Simulation summary

PBE gives C1 Mn2 Ta3 (space group P4₁32, cubic) a lattice constant a of 7.000 Å. SevenNet-0 (machine-learned potential) gives Co1 Ru1 Ta4 (space group P4/mmm, tetragonal) (remark: without LO-TO splitting) a highest phonon wavenumber at q = 0 (without LO–TO splitting) of 172 cm⁻¹. PBE predicts that Co2 Ge4 La1 Y1 (space group Immm, orthorhombic) has a maximum local spin moment of 0.000 Bohr magnetons. PBE predicts that Ag1 Co1 Cu6 (space group P4/mmm, tetragonal) has a magnetization M of 0.14 μB/atom. PBE gives ZrNbN2 (space group P-6m2) (+4.5% uniaxial strain along [11-20], other dimensions held) a minimum optical phonon frequency ω_min at the Γ point (imaginary modes negative) of 125.6 cm⁻¹. MACE-MPA-0 (machine-learned potential) gives CdZnO2 (space group R3m) a heat of formation of -1.31 eV per atom. HSEsol gives Cd3 S8 Zn5 (space group P3m1, trigonal) (+2% axial strain in the [11̄00] direction) a computed E_g^dir of 2.184 eV. GLLB-SC predicts that HgZnS2 (space group R3m) (+1% biaxial strain in the (0001) plane) has a computed E_g^dir of 1.146 eV. PBE predicts that As1 Li1 O6 Zr2 (space group P4/mmm, tetragonal) (remark: doubtful) has a reciprocal of the direction-averaged inverse hole effective mass of 1.841 m₀. PBEsol gives Ag2 Mg1 Si1 Te4 (space group I4̄, tetragonal) a lattice constant a of 6.282 Å, a c lattice constant of 12.31 Å, a calculated density of 5.321 g/cm³ and a mean distance to the closest neighbouring atom of 2.623 Å. PBEsol gives trigonal potassium hexafluorogermanate (+1.5% axial strain in the [0001] direction) a mean transverse normal strain of -0.240 %. optB86b-vdW predicts that Ag1 Co1 (space group P6̄m2, hexagonal) has an electronic density of states near the Fermi level (within about 0.2 eV) of 1.125 states/eV per atom, a ⟨v_F⟩ of 3.035 10⁵ m/s, a near-E_F spin polarization of -73.30 % and a maximum local spin moment of 1.754 Bohr magnetons. PBE+U gives Dy2 Mn1 O5 Sr1 (space group P4/mbm, tetragonal) a lattice constant a of 6.516 Å and a c lattice constant of 5.673 Å. PBE predicts that Al1 As1 B2 P2 (space group I4̄m2, tetragonal) has a mean atomic volume of 15.3 Å^3/atom. PBE predicts that ZrHf2O6 (space group C222) (remark: doubtful) has a reciprocal of the direction-averaged inverse hole effective mass of 2.215 m₀. PBE gives Ge6 Ni6 Zr1 (space group P6/mmm, hexagonal) a maximum local spin moment of 0.000 Bohr magnetons. HSE06@PBE predicts that mercurous bromide (HgBr) (space group I4/mmm, tetragonal) (+1.6% [100] uniaxial strain, lateral dimensions fixed) has a computed E_g^dir of 3.386 eV. PBEsol gives Co4 Fe2 In1 Si1 (space group R3̄m, rhombohedral) a mean atomic volume of 11.7 Å^3/atom. PET-MAD-S 1.6 (machine-learned potential) predicts that wurtzite AlN (space group P63mc) has a mean atomic volume of 10.4 Å^3/atom. Measurements on AlN (P63mc) find a volume of 10.43 Å³/atom (diffraction). GFN1-xTB (tight binding) predicts that C5 Ge1 Si4 (space group P3m1, trigonal) (in the unit cell of SnSi₄C₅) has a modulus of rigidity (Hill average) of 128.8 GPa, a VRH-averaged elastic modulus E of 313.3 GPa, an elastic tensor component C11 of 376.8 GPa, an elastic tensor component C12 of 108.0 GPa and an elastic tensor component C13 of 69.29 GPa. PBEsol gives zinc-blende indium phosphide (space group F4̄3m, cubic) (biaxially strained by -1% in the (001) plane) an energy relative to the unstrained structure of 1.665 meV/atom and a mean in-plane stress σ_∥ (positive = tensile) of -0.928 GPa. r²SCAN gives Ag8 Lu1 Rb1 Sb4 (space group C2/m, monoclinic) a mean atomic volume of 23.0 Å^3/atom. HSE06 gives a free-standing 2D crystal of GST124 (GeSb₂Te₄) (in-plane ε_xx = ε_yy = -2%) (remark: doubtful) a conduction band minimum below the vacuum level of 3.85 eV. PBEsol+D3 gives Au1 K1 O6 Se1 (space group P312, trigonal) (external pressure of 8 GPa) a mean atomic volume of 12.9 Å^3/atom.